First-principles data

Calculations on CaCd2Ge2 (I4/mmm) with r²SCAN yield a volume of 23 Å³ per atom.
With r²SCAN, we obtain for BaGaH5 (P6_3mc) a volume of 14 Å³ per atom.
With r²SCAN, we obtain for CaCN2 (P63/mmc) a volume of 14 Å³ per atom. As measured, CaCN2 (R-3m) has a volume of 14.54 Å³/atom (diffraction).
Calculations on ScNbC2 (R-3m) with r²SCAN yield a volume of 12 Å³ per atom.